Calculated properties

* WRe$_{2}$S$_{3}$Se$_{3}$, atomically thin sheet: hybrid DFT (HSE06) computed band gap 0.91 eV
* trigonal Pt$_{3}$NiAl$_{6}$ (P3m1, No. 156), (11$\bar{2}$0) surface plane, 4.2 Å thick layer: DFT (PBE) computed band gap 0.00 eV
* wurtzite magnesium monoxide: DFT-LDA computed band gap 3.32 eV; vs experiment: MgO (phase not stated): band gap = 7.8 eV (bulk value, approximate)
* rhombohedral PbCdSeTe (R3m, No. 160): HSE06@PBE computed band gap 0.50 eV
* BaSeS3 (P21/m), (001) surface, 6.8 Å film: r2SCAN+D3(BJ) computed band gap 1.61 eV
* orthorhombic bismuth(III) fluoride: hybrid DFT (HSE06) computed band gap 5.95 eV
* orthorhombic boron monoarsenide (BAs) (Fmm2, No. 42), atomically thin sheet, 4L: hybrid DFT (HSE06) computed band gap 0.65 eV; vs experiment: bulk BAs (zincblende, F-43m): band gap = 1.83 eV (single crystal, UV-Vis transmission)
* monoclinic zirconium(IV) oxide (P2$_{1}$/c, No. 14): hybrid DFT (HSE06) computed band gap 5.27 eV; vs experiment: band gap = 5.5 eV
* orthorhombic TiGeSi (F222, No. 22): DFT (PBE) computed band gap 0.00 eV
* perovskite YTiO$_{3}$ (Pnma, No. 62), (001) surface plane, 7.8 Å thick layer: DFT-LDA computed band gap 0.00 eV; vs experiment: bulk YTiO3 (Pnma): band gap = 1.0 eV (Mott gap, approximate)
* 3R-molybdenum(IV) selenide (R3m, No. 160), atomically thin sheet, 1L nanosheet: GLLB-SC computed band gap 2.14 eV; vs experiment: MoSe2 (R3m): optical gap = 1.54 eV (nanostructure, 1 layer, photoluminescence)
* rock-salt LuBi (Fm-3m), (001) surface, 12.5 Å film: DFT (PBE) computed band gap 0.00 eV; vs experiment: bulk LuBi (Fm-3m): band gap = 0 eV (metallic, no gap)
* rhombohedral AlBNAs (R3m, No. 160), (11$\bar{2}$0) surface plane, 9.8 Å thick layer: DFT-LDA computed band gap 0.66 eV
* 2H-Si$_{0.5}$Ge$_{0.5}$, (11$\bar{2}$0) surface plane, slab thickness 7.9 Å, H-passivated: HSE06@PBE computed band gap 2.32 eV; vs experiment: Si0.5Ge0.5 (alloy, amorphous): optical gap = 1.43 eV (film, hydrogenated a-Si,Ge:H, about 50 at.% Ge, magnetron sputtered, Tauc plot)
* Heusler Ru$_{2}$FeSi, (110) surface plane, 4.2 Å thick layer: DFT (PBEsol) computed band gap 0.00 eV
* L12 Pd$_{3}$Sn (Pm$\bar{3}$m, No. 221), (111) surface plane, 4.7 Å thick layer: DFT (PBE) computed band gap 0.00 eV
* monoclinic Cs$_{4}$PdNiSb$_{4}$ (C2/m, No. 12), (010) surface plane, 15.1 Å thick layer: HSEsol (remark: doubtful: the cells may differ in a second way, such as a distortion that only some of them made, so their differences needn't come from the stated change) computed band gap 1.05 eV
* wurtzite gallium monophosphide (P6$_{3}$mc, No. 186), (11$\bar{2}$0) surface plane, 7.6 Å thick layer: DFT (PBE) computed band gap 1.76 eV; vs experiment: GaP (P63mc): band gap = 2.19 eV (nanostructure, film, 10 K, photoluminescence excitation)
* 6H-cadmium diiodide (P$\bar{3}$m1, No. 164), atomically thin sheet, 4L: PBE+D3(BJ) computed band gap 2.19 eV; vs experiment: bulk CdI2 (phase not stated): band gap = 3.1 eV (bulk)
* alpha-zirconium (P6$_{3}$/mmc, No. 194), (11$\bar{2}$0) surface plane, 4.8 Å thick layer: DFT-LDA computed band gap 0.00 eV; vs experiment: bulk Zr (hexagonal, P63/mmc): band gap = 0 eV (a metal, no gap)
* orthorhombic diniobium pentoxide (Nb$_{2}$O$_{5}$) (Pmmn, No. 59), (010) surface plane, 19.3 Å thick layer: HSE06@PBE computed band gap 3.03 eV; vs experiment: bulk Nb2O5 (U3O8 type): band gap = 3.3 eV
* monoclinic antimony orthophosphate (SbPO$_{4}$) (P2$_{1}$/m, No. 11), atomically thin sheet, 2L: HSE06@PBE computed band gap 5.48 eV
* β-gallium monoselenide, atomically thin sheet, 2L: PBE+D3(BJ) computed band gap 1.52 eV; vs experiment: GaSe (P63/mmc): optical gap = 3.3 eV (nanostructure, 1 layer, cathodoluminescence)
* tetragonal CaFe$_{2}$PAs (I4mm, No. 107), (100) surface plane, 3.9 Å thick layer: DFT-LDA (remark: doubtful: the gap is so narrow that the bands may be crossed or inverted) computed band gap 0.07 eV